Calculated properties

With MACE-MPA-0 (machine-learned potential), we obtain for ThCr2Si2-type SrPd2Sb2 [I4/mmm] an atomic volume of 24.3 Å^3/atom.

In the lab, unstrained ZrO2 (P21/c) shows a volume of 11.74 Å³/atom (diffraction). With rigid-ion Morse (force field), we obtain for monoclinic ZrO<sub>2</sub> ((001) in-plane biaxial strain of -1.5%) an atomic volume of 11.7 Å^3/atom.

Calculations on CsW<sub>2</sub>N<sub>6</sub> [Fd-3m] (under 7.5 GPa pressure) with PET-MAD-S 1.6 (machine-learned potential) yield an atomic volume of 15.8 Å^3/atom.

With rev-vdW-DF2, we obtain for GeBiSb<sub>3</sub>Te<sub>7</sub> [P3m1] ((0001) in-plane biaxial strain of -2.4%) an atomic volume of 31.4 Å^3/atom.

Calculations on HfSSe [P3m1] with PET-MAD-S 1.6+D3(BJ) (machine-learned potential) yield an atomic volume of 23.6 Å^3/atom.

With DFT (PBEsol), we obtain for KLiH2S2 [P-4m2, no. 115] (under an applied pressure of 4 GPa) an atomic volume of 15.9 Å^3/atom.

Calculations on Co<sub>3</sub>Pd [C2/m] ((001) in-plane biaxial strain of -0.75%) with DFT (PBEsol) yield an atomic volume of 11.4 Å^3/atom.

Calculations on Ge<sub>3</sub>SiO<sub>8</sub> [P2/m] ((100) in-plane biaxial strain of -1%) with PET-MAD-S 1.6+D3(BJ) (machine-learned potential) yield an atomic volume of 8.8 Å^3/atom.

Experiment gives ZnSiO3 (C2/c) a volume of 11.05 Å³/atom (diffraction). With PBE+D3(BJ), we obtain for ZnSiO<sub>3</sub> ilmenite an atomic volume of 9.2 Å^3/atom.

Calculations on MnGa<sub>4</sub> [Im-3m] (under uniaxial strain of -2% in the [110] direction) with DFT (PBE) yield an atomic volume of 17.5 Å^3/atom.

With SevenNet-l3i5 (machine-learned potential), we obtain for LiAlSn<sub>2</sub>O<sub>6</sub> [Pmm2] an atomic volume of 12.6 Å^3/atom.

When Na6ZnSn2 (C2/m) is measured, the volume is 28.26 Å³/atom (293 K, diffraction). Calculations on Na6ZnSn2 [C2/m] with PET-OMAD-S (machine-learned potential) yield an atomic volume of 27.7 Å^3/atom.

Experimentally, HfGeO4 (I41/a) has a volume of 10.34 Å³/atom (diffraction). Calculations on HfGeO<sub>4</sub> [R-3m] with DFT (PBEsol) yield an atomic volume of 9.9 Å^3/atom.

With rSCAN, we obtain for Fe5CoNi2B8 [Pm] (remark: doubtful) an atomic volume of 8.0 Å^3/atom.

Calculations on Ga5AlSb6 [P3m1] with DFT (PBEsol) yield an atomic volume of 28.6 Å^3/atom.

Experiment gives TiO2 (I41/amd) a volume of 11.36 Å³/atom (diffraction). Calculations on anatase TiO2 [I41/amd] with SevenNet-0 (machine-learned potential) yield an atomic volume of 11.7 Å^3/atom.

Calculations on Sn<sub>2</sub>Ge<sub>5</sub>C [P3m1] with DFT (PBEsol) yield an atomic volume of 22.3 Å^3/atom.

Experimentally, PtFe3 (Pm-3m) has a volume of 14.49 Å³/atom (diffraction). Calculations on L12 PtFe<sub>3</sub> with PET-OMat-S (machine-learned potential) yield an atomic volume of 13.1 Å^3/atom.

Calculations on MnCoAlSi [F-43m] (under uniaxial strain of +1.5% in the [111] direction) with DFT (PBE) yield an atomic volume of 11.3 Å^3/atom.

Calculations on Al<sub>5</sub>PAs<sub>4</sub> [I-4] with DFT (PBE) yield an atomic volume of 23.1 Å^3/atom.

With DFT (PBE), we obtain for Ge<sub>6</sub>SSe<sub>2</sub>Te<sub>3</sub> [C2] ((001) in-plane biaxial strain of -0.5%) an atomic volume of 25.3 Å^3/atom.

With DFT (PBEsol), we obtain for Ti<sub>5</sub>CN<sub>4</sub> [R-3m] ((11-20) in-plane biaxial strain of -3%) an atomic volume of 9.0 Å^3/atom.

Experiment gives InN (P63mc) a volume of 15.39 Å³/atom (diffraction). With DFT (PBE), we obtain for rock-salt InN an atomic volume of 13.1 Å^3/atom.

Calculations on GeBiSbS<sub>4</sub> [R3m] ((0001) in-plane biaxial strain of +1%) with DFT-LDA yield an atomic volume of 22.3 Å^3/atom.

With DFT (PBEsol), we obtain for GeSiO<sub>4</sub> [C222<sub>1</sub>] (under uniaxial strain of -1% in the [001] direction) an atomic volume of 13.4 Å^3/atom.

With DFT (PBEsol), we obtain for Pt<sub>2</sub>Ni<sub>2</sub>SiGe<sub>3</sub> [Pm] (under uniaxial strain of +2.4% in the [010] direction) an atomic volume of 14.8 Å^3/atom.

When unstrained V2O3 (R-3c) is measured, the volume is 9.88 Å³/atom (diffraction). With DFT (PBEsol), we obtain for rhombohedral V<sub>2</sub>O<sub>3</sub> ((0001) in-plane biaxial strain of +0.75%) an atomic volume of 9.5 Å^3/atom.

Calculations on Ti<sub>2</sub>HgN<sub>2</sub> [P4mm] (under 5 GPa pressure) with AM05 yield an atomic volume of 15.0 Å^3/atom.

With DFT-LDA, we obtain for Al<sub>8</sub>NAs<sub>4</sub>Sb<sub>3</sub> [P3m1] an atomic volume of 22.8 Å^3/atom.

As measured, unstrained MnRh (Pm-3m) has a volume of 14.20 Å³/atom (diffraction). With revPBE, we obtain for MnRh [Pm-3m] (+2% biaxial strain in the (001) plane) an atomic volume of 14.6 Å^3/atom.

With optB88-vdW, we obtain for PbCdF<sub>4</sub> [P4/mmm] an atomic volume of 15.2 Å^3/atom.

With DFT (PBEsol), we obtain for HFeSe<sub>2</sub> [Pnnm] ((001) in-plane biaxial strain of +2.4%) an atomic volume of 14.1 Å^3/atom.